First-principles data

PET-OMat-S (machine-learned potential) gives trigonal ScGa5B2N8 (space group P3m1, trigonal) a lowest optical phonon at the zone centre (negative if imaginary) of -143.1 cm⁻¹. DFT (PBEsol) gives tetragonal Na3OsS4 (space group I4/mmm, tetragonal) a density of states within about 0.2 eV of the Fermi level of 0.569 states/eV per atom. DFT (PBEsol) predicts that orthorhombic FePd6Ni2 (space group Fmmm, orthorhombic) has a volume of 13.4 Å³/atom. DFT (PBEsol) predicts that tetragonal In4GaP4As (space group I-4m2, tetragonal) has a lattice constant a of 4.119 Å, a lattice constant c of 29.22 Å, a density of 4.874 g/cm³ and a mean distance to the nearest neighbour of 2.507 Å. DFT (r2SCAN) predicts that cubic Co5O8 (space group F-43m, cubic) has a formation energy of -1.23 eV/atom. DFT (PBEsol) gives tetragonal MgTaPt6 (space group P4/mmm, tetragonal) a lowest optical phonon at the zone centre (negative if imaginary) of 94.97 cm⁻¹. EAM (force field) predicts that WPt5 (space group P4/mmm) (at 15 GPa) has a volume of 14.6 Å³/atom. PBEsol+SOC gives Zr2N (space group I41/amd) a formation energy of -1.38 eV/atom. PBEsol+D3(BJ) predicts that monoclinic Pb3Be3S2Se4 (space group Cm, monoclinic) (+0.75% [010] uniaxial strain) has an energy relative to the unstrained cell of 0.253 meV/atom and a uniaxial stress, positive in tension of 0.490 GPa. r²SCAN+SOC predicts that tetragonal Cr2PtPdNi2 (space group P4/mmm, tetragonal) (remark: not the ground state; doubtful) has a calculated band gap of 0.00 eV. DFT (r2SCAN) gives orthorhombic WMn2B4 (space group Immm, orthorhombic) (+4.5% (010) biaxial strain, out-of-plane dimension fixed) a density of states within about 0.2 eV of the Fermi level of 0.380 states/eV per atom, a spin polarisation near the Fermi level of 6.65 % and a largest spin moment on one atom of 2.785 μB. DFT (r2SCAN) gives Ag2HgSiSe2Te2 (space group Pm) (-3.6% uniaxial strain along [001]) a volume of 28.2 Å³/atom. DFT (PBEsol) gives triclinic Ba2MnNiAs2N (space group P1, triclinic) (spin-parallel state) a lattice constant a of 4.054 Å, a lattice constant b of 6.046 Å, a lattice constant c of 6.682 Å, a density of 6.442 g/cm³ and a mean distance to the nearest neighbour of 2.240 Å. DFT-LDA gives tetragonal LaMnGe (space group P4/nmm, tetragonal) (uniaxially strained by +2% along [001], zero transverse strain) a density of states within about 0.2 eV of the Fermi level of 1.058 states/eV per atom, a spin polarisation near the Fermi level of -56.39 %, a largest spin moment on one atom of 1.590 μB, a magnetocrystalline anisotropy (positive for an easy axis) of 0.220 meV/atom, a magnetocrystalline anisotropy per volume (positive for an easy axis) of 1.753 MJ/m³ and an orbital moment of the most magnetic element of 0.020 μB. As measured, unstrained LaMnGe (P4/nmm) has an ordered moment of 3.58 μB (for Mn, 2 K, neutron powder diffraction). DFT (r2SCAN) predicts that orthorhombic Zr3Ga4 (space group Immm, orthorhombic) (-0.5% (001) biaxial strain) has a longest distance from Zr to its first shell of neighbours of 3.238 Å and a strain normal to the (001) plane of 0.234 %. hybrid DFT (HSE06) gives cubic USn (space group Pm-3m, cubic) a volume of 26.6 Å³/atom. MACE-MPA-0 (machine-learned potential) gives tetragonal Sc4CoCu3 (space group P4/mmm, tetragonal) (-3.6% (001) biaxial strain) a volume of 16.2 Å³/atom. PBEsol+SOC predicts that UPdBi2 (space group P4/nmm) has a density of states within about 0.4 eV of the Fermi level of 1.524 states/eV per atom, a largest spin moment on one atom of 1.696 μB and a largest orbital moment on one atom, in size of 2.855 μB. LAK gives orthorhombic W3CrB4 (space group Imm2, orthorhombic) (+1.5% [100] uniaxial strain) a density of states within about 0.2 eV of the Fermi level of 0.379 states/eV per atom. r²SCAN+rVV10 predicts that NbMnPtAl (space group F-43m) has a density of states within about 0.2 eV of the Fermi level of 1.010 states/eV per atom, a mean Fermi velocity of 3.090 10⁵ m/s, a spin polarisation near the Fermi level of -38.49 % and a largest spin moment on one atom of 3.282 μB. DFT (PBEsol) gives Ba8LaYO10 (space group P4) a volume of 19.6 Å³/atom. SevenNet-l3i5 (machine-learned potential) predicts that rhombohedral Ti2CoCuAl4 (space group R-3m, rhombohedral) (+0.5% (11-20) biaxial strain) has a volume of 14.1 Å³/atom. DFT (PBEsol) gives tetragonal La5PSb4 (space group I4/mmm, tetragonal) (+1.2% (001) biaxial strain) a volume of 32.9 Å³/atom. r²SCAN+D3(BJ) predicts that monoclinic W3MoSe4Te4 (space group Pm, monoclinic) (-1.5% (001) biaxial strain) has a calculated band gap of 0.00 eV. EAM (force field) gives rhombohedral Mo6Ni7 (space group R-3m, rhombohedral) (+1% [1-100] uniaxial strain) an energy relative to the unstrained cell of 0.966 meV/atom and a uniaxial stress, positive in tension of 2.305 GPa. DFT (PBEsol) predicts that MnCo5Al6 (space group Cmmm) has a volume of 11.4 Å³/atom. MACE-MPA-0 (machine-learned potential) gives LiMgPdPb (space group F-43m) a shear modulus (Hill average) of 24.70 GPa, a Young's modulus (Hill average) of 64.57 GPa, an elastic constant C11 of 71.83 GPa, an elastic constant C12 of 47.81 GPa, an elastic constant C44 of 39.85 GPa and a Poisson's ratio (Hill average) of 0.307. SevenNet-l3i5 (machine-learned potential) predicts that Ca3NiN3 (space group Cmcm) has a bulk modulus of 70 GPa. SG4 predicts that Pt4CuAl3 (space group P2/m) (on the lattice of Ag4CuAl3) has a density of states within about 0.2 eV of the Fermi level of 0.322 states/eV per atom. SG4 predicts that monoclinic C4H6As10 (space group P2_1/c, monoclinic) (2 GPa) has a density of states within about 0.4 eV of the Fermi level of 0.111 states/eV per atom. DFT (r2SCAN) predicts that Y4Au4SiGe3 (space group Cm) (-2.4% biaxial strain in the (010) plane) has a longest distance from Si to its first shell of neighbours of 2.552 Å and a strain normal to the (010) plane of 2.163 %. DFT (r2SCAN) gives monoclinic Sn3Bi2Se3Te3 (space group C2/m, monoclinic) a lattice constant a of 13.85 Å, a lattice constant b of 6.100 Å, a lattice constant c of 8.637 Å, a density of 6.733 g/cm³, a mean distance to the nearest neighbour of 2.984 Å and a β of the conventional cell of 109.6 °.